Calculated properties

Pb3N2P2 in Pm was studied in DFT-PBE, where its theoretical band gap equals 0.00 eV.

NiAs-type BaO in P6₃/mmc (biaxially strained by +1% in the (0001) plane) was studied in GW (G0W0 from PBEsol), where its theoretical band gap equals 3.64 eV. Experiment gives unstrained BaO (Fm-3m) a band gap of 3.95 eV.

Within HSE06@PBE, orthorhombic GeS (biaxially strained by -1% in the (100) plane) is found to have a theoretical band gap of 1.39 eV. In experiments on unstrained GeS (orthorhombic layered, Pnma), the band gap is 1.69 eV (80 K, optical absorption).

trigonal GeNbAsO₆ in P312 was studied in PW91, where its theoretical band gap equals 0.93 eV.

Within RPBE, Ge3Si7 in Cm (-1.6% uniaxial strain along [010]) is found to have a theoretical band gap of 0.36 eV. In the lab, Si0.70Ge0.30 (alloy, amorphous) shows an optical gap of 1.5 eV (film, hydrogenated amorphous alloy).

Within DFT-r2SCAN, tetragonal BaSrTi₂O₆ in P4/mmm (strained +3% in shear between [110] and [001]) is found to have a theoretical band gap of 2.21 eV. When BaSrTi2O6 (alloy, Pm-3m) is measured, the band gap is 3.46 eV (film, optical absorption edge).

GaAl2N3 in Cm (+0.75% biaxial strain in the (010) plane) was studied in HSE06@PBE, where its theoretical band gap equals 4.64 eV. Experimentally, GaAl2N3 (alloy, P63mc) has a band gap of 4.87 eV (film, optical transmittance and reflectance).

Within GW (G0W0 from PBE), trigonal ordered Ga₀.₇₅Al₀.₂₅As in P3m1 is found to have a theoretical band gap of 1.34 eV. In the lab, Ga0.75Al0.25As (alloy, F-43m) shows a band gap of 1.81 eV (film, 300 K, direct, reflectivity).

Within B3LYP, cubic Si₃N₄ is found to have a theoretical band gap of 5.31 eV. Experimentally, it has a band gap of 4.8 eV (cubic spinel, powder, soft X-ray absorption and emission spectroscopy).

Within DFT-PBE, HfSnO4 in P4/mmm is found to have a theoretical band gap of 0.87 eV.

rock-salt CdSe was studied in rev-vdW-DF2, where its theoretical band gap equals 0.00 eV. As measured, CdSe (wurtzite, P63mc) has a band gap of 1.73 eV (at Γ).

orthorhombic In₂AlAsSb₂ in Imm2 (external pressure of 4.5 GPa) was studied in DFT-r2SCAN, where its theoretical band gap equals 0.80 eV.

Li4CoAuIn2 in R3m was studied in DFT-PBE, where its theoretical band gap equals 0.00 eV.

monoclinic ordered Sn₀.₂₅Ge₀.₇₅Se in Pm (uniaxial ε_[100] = +2%, ε⊥ = 0) was studied in GW (G0W0 from PBEsol), where its theoretical band gap equals 0.97 eV.

gamma-TaNO was studied in DFT-PBE, where its theoretical band gap equals 2.27 eV. In the lab, it shows a band gap of 2.03 eV (powder, optical).

Within DFT-PBE, monoclinic Te₂GeO₆ in P2₁/c (uniaxial ε_[001] = +3%, ε⊥ = 0) is found to have a theoretical band gap of 3.65 eV.

Within DFT (LDA), hexagonal Ti₆AlSiC₄ in P6̄m2 (biaxially strained by +2% in the (0001) plane) is found to have a theoretical band gap of 0.00 eV.

trigonal In₃GaSe₂S₂ in P3m1 was studied in r²SCAN+rVV10, where its theoretical band gap equals 0.96 eV.

Within DFT-PBE, orthorhombic GaTa in Cmmm ([010] axis strained uniaxially by -1.5%) is found to have a theoretical band gap of 0.00 eV.

defect chalcopyrite ZnGa2S4 in I-4 (+1% biaxial strain in the (001) plane) was studied in HSE06@PBE, where its theoretical band gap equals 3.40 eV.

Within revPBE, hexagonal Mn₃Pt in P6₃/mmc ([11̄00] axis strained uniaxially by +4.5%) is found to have a theoretical band gap of 0.00 eV. In experiments on unstrained Mn3Pt (cubic L1_2, Pm-3m), the band gap is 0 eV (metallic, no gap).

WHf2SiO8 in Pm (at 1.5 GPa) was studied in LAK, where its theoretical band gap equals 0.20 eV.

Within DFT-PBEsol, monoclinic BiP₆ in C2/m ([001] axis strained uniaxially by +1%) is found to have a theoretical band gap of 0.00 eV.

Within r²SCAN+D3(BJ), hexagonal GeSnSeTe in P6̄m2 is found to have a theoretical band gap of 0.46 eV.